- CdO6PbTe (P312, #149), on the lattice of MnPbTeO6: HSE06 theoretical band gap 0.00 eV
- Ag2GeTe3 (Cmc21, #36): SCAN0 theoretical band gap 1.39 eV [observed: Ag2GeTe3 (phase not stated): band gap 0.25 eV (thermal gap, transport)]
- BaC6Ta4 (P4/mmm, #123), +2% uniaxial strain along [110]: HSE06 theoretical band gap 0.00 eV
- C2H4FNO (P-1, #2): PBE0 theoretical band gap 7.17 eV
- Br3Cl4Cs4ISn2 (Amm2, #38): LDA theoretical band gap 1.43 eV
- Li4Au3Sb (I4/mmm): HSE06 theoretical band gap 0.00 eV
- BCCr4 (I422, #97), +1.6% biaxial strain in the (001) plane: PBEsol theoretical band gap 0.00 eV
- C8CrNbSi2Ti4 (Pm, #6): PBEsol theoretical band gap 0.00 eV
- Ag2HgSiS2Te2 (C2): GW (G0W0 from r²SCAN) theoretical band gap 1.16 eV
- trirutile O6Ta2V, +2% biaxial strain in the (100) plane: HSE06 (remark: not the ground state) theoretical band gap 1.33 eV
- HgS (P63/mmc): HSEsol theoretical band gap 0.33 eV [observed: HgS (α (cinnabar, hexagonal), P3121): band gap 2.0 eV]
- MgScAl6 (P4/mmm), +1% biaxial strain in the (001) plane, other dimensions held: MS-B86bl theoretical band gap 0.00 eV
- GaO3Ru (R-3, #148): PBEsol theoretical band gap 0.00 eV
- CO2 (Pbcn, #60): HSE06+D3 theoretical band gap 8.35 eV
- Cu3Ti2V2 (P3m1, #156): HISS theoretical band gap 0.00 eV
- CsCdTlP2 (C2/m), on the lattice of CsCdInP2: HSE06 theoretical band gap 0.71 eV
- γ-GaSe, +1.5% uniaxial strain along [11-20]: optB88-vdW theoretical band gap 0.81 eV [observed: unstrained GaSe (R3m): band gap 2.0 eV]
- Mn5Pt (Cmmm, #65), +2.25% shear strain between [001] and [100]: LDA (VWN) theoretical band gap 0.00 eV
- AlO6SiTa (P42nm, #102): mBJ theoretical band gap 4.00 eV
- Ge2IrY (Cmcm, #63), at 3 GPa: HSE06 theoretical band gap 0.00 eV
- As2Bi4S3 (P-3m1, #164): HISS theoretical band gap 1.06 eV
- Pb4ScTiZr4 (P4/m, #83): PBEsol theoretical band gap 0.00 eV
- Au4Cu3Ni2Sn3 (P3m1, #156): PBEsol theoretical band gap 0.00 eV
- La6PSb3Se2 (C2/m, #12), on the lattice of La6As3PSe2: HSE06 theoretical band gap 0.00 eV
- Bi2GeO5 (Cmc21, #36), +2% biaxial strain in the (100) plane, other dimensions held: HSE06 theoretical band gap 3.72 eV [observed: Bi2GeO5 (orthorhombic, Cmc21): optical gap 3.35 eV (powder, nanostructure, from absorption edge near 370 nm, nanosheet microflowers, UV-vis diffuse reflectance)]
- SnTe4V2 (C2/m, #12): r²SCAN theoretical band gap 0.00 eV
- AsBa4Hg2P3 (P1, #1), Cm order with 31% unlike pairs: r²SCAN theoretical band gap 0.60 eV
- O6PbSnTi2 (Fm-3m, #225), at 8 GPa: HSE06 theoretical band gap 2.16 eV
- FeNiPd6 (P4/mmm, #123): optB86b-vdW theoretical band gap 0.00 eV
- S5SeSn2W (Cm, #8): rev-vdW-DF2 theoretical band gap 0.00 eV
- Al2InN4Y (P3m1, #156), +3% biaxial strain in the (0001) plane, other dimensions held: AK13 theoretical band gap 2.09 eV
- CoC4N2H4Br2 (Cmmm, #65), on the lattice of CoC4N2H4Cl2: HSE06 (remark: doubtful) theoretical band gap 1.48 eV